Simulation summary

crystal, space group, system, method, remark, result, observed
PtTaSe2Te2, P-3m1, -, r2SCAN, -, density of states within about 0.4 eV of the Fermi level 0.350 states/eV per atom, -
Pt3SrSi2 (10-10) surface, P6_3/mmc, thickness t = 7.2 Å, SevenNet-0 (machine-learned potential), -, surface energy 1.27 J/m2, -
BiCa2F (001) surface, P2_1/c, thickness t = 10.3 Å, HSE06, -, calculated band gap 2.09 eV, -
VSn2O6, C2/m, -, GAM, -, volume 12.4 Å³/atom, -
Ag2W5 (110) surface, C2/m, thickness t = 8.7 Å, r²SCAN+SOC, -, density of states within about 0.2 eV of the Fermi level 0.669 states/eV per atom, -
Ca2PdAu, P21/m, "(010) surface, 4.5 Å film", r²SCAN+SOC, doubtful: it includes the strain energy of another functional's geometry, surface energy 0.89 J/m2, -
ZnAg2CaF8, C2/m, -, PET-MAD-S 1.6 (machine-learned potential), -, volume 14.3 Å³/atom, -
AlSc5Mg4 (110) surface, P4/mmm, thickness t = 9.9 Å, MACE-MPA-0 (machine-learned potential), -, surface energy 1.03 J/m2, -
PdSc3O (100) surface, I4/mcm, thickness t = 12.1 Å, HSE06, -, density of states within about 0.2 eV of the Fermi level 0.533 states/eV per atom, -
BiAuSr2, -, "(110)-oriented slab, slab thickness of about 8 Å", HSE12s+SOC, -, calculated band gap 0.00 eV, -
Ni4PtFe3, I4/mmm, "neutral Vac_Ni, 32-site supercell", r2SCAN, -, mean outward shift of the defect site's first shell of neighbours -0.020 Å; largest shift of a host atom 0.068 Å, -
ZnIr6La2, P-3m1, -, PBEsol, -, formation energy -0.24 eV/atom, -
RbReO4, I41/a, "(001) surface, 13.0 Å film", r2SCAN, -, surface energy 0.18 J/m2, -
AlCr (110) surface, Imma, thickness t = 11.0 Å, PBEsol, doubtful, surface energy 2.54 J/m2, -
1T-NbS2, -, "Ta_Nb, 1 of 9 replaced", rev-vdW-DF2, -, density of states within about 0.4 eV of the Fermi level 0.509 states/eV per atom, -
MoSTe, -, "Sb_Mo (8-fold site) in a sheet, 1 of 12 replaced", r2SCAN, -, calculated widest gap near the Fermi level 0.250 eV; calculated gap between filled and empty levels 0.144 eV, -
V3Cr5, P4/mmm, "(110) surface, 4.0 Å film", r²SCAN+rVV10, -, surface energy 3.63 J/m2, -
Cu5Pt, C2/m, -, EAM (force field), doubtful: it relaxed to a cell whose proportions differ from the given one's by over 8%, volume 11.8 Å³/atom, -
BiBa4Se2, I4_1/amd, "neutral Vac_Se, 28-site supercell", r2SCAN, "doubtful: the average over energy may be far from the value at the Fermi level itself, and can even change the other way", density of states within about 0.4 eV of the Fermi level 0.727 states/eV per atom, -
Os2U (10-10) surface, P6_3/mmc, thickness t = 14.0 Å, r²SCAN+rVV10, -, work function 4.06 eV, -
β-MoGe2, I4/mmm, -, r2SCAN, -, volume 15.0 Å³/atom, MoGe2 (Pnma): volume = 15.65 Å³/atom (diffraction)
YCu6Ga6, C2/m, "neutral Ga vacancy (site 2 of 3), 26-atom cell", HISS, -, density of states within about 0.4 eV of the Fermi level 0.242 states/eV per atom, -
Al2CuAgSe4 (100) surface, I-42m, thickness t = 14.0 Å, r2SCAN, -, surface energy 0.97 J/m2, -
ZnIr2Sc4, C2/m, -, LDA, -, density of states within about 0.4 eV of the Fermi level 0.716 states/eV per atom, -
CuScSe2, P2/m, -, LDA, -, formation energy -1.17 eV/atom, -
Ga4Pd2RhBa, R-3m, -, PBEsol, -, density of states within about 0.4 eV of the Fermi level 0.436 states/eV per atom, -
NiAs-type BaO (11-20) surface, P6_3/mmc, thickness t = 7.5 Å, PBEsol, -, surface energy 0.50 J/m2, -
In3AgPt2Y3 (10-10) surface, P-62m, thickness t = 13.3 Å, MACE-MPA-0 (machine-learned potential), -, surface energy 1.14 J/m2, -
Ruddlesden-Popper TiSr2O4, I4/mmm, "Ce_Ti, 1 of 5 replaced", r2SCAN, doubtful: it includes the strain energy of another functional's geometry, substitution energy 1.73 eV, -
Pd3S (100) surface, Cmcm, thickness t = 14.6 Å, v2-sregTM, -, work function 4.25 eV, -
Ru3B, Cmcm, "(110) surface, 8.0 Å film", r2SCAN, -, mean distance to the nearest neighbour 2.096 Å; distance between the film's outermost nuclei 6.993 Å; shortest distance between two atoms 2.023 Å, -
Ta2Se3 (110) surface, P2_1/m, thickness t = 8.9 Å, r2SCAN, -, calculated smallest direct gap 0.309 eV, -